Computed values

RbRhBi3 intermetallic (P21/m) | r²SCAN+rVV10 | volume 32.5 Å³ per atom
iron oxide FeO (Immm) | r²SCAN+U | highest vibration at Γ, without the longitudinal shift 345 cm⁻¹ | share of the strongest infrared line in the strength of all 38 % | strength of the strongest infrared line 478 km/mol per formula unit | strength per volume of all the infrared lines 62.46 km/mol per Å³; vs observed: FeO (rock salt, Fm-3m): highest zone-centre phonon 320 cm⁻¹ (inelastic neutron scattering)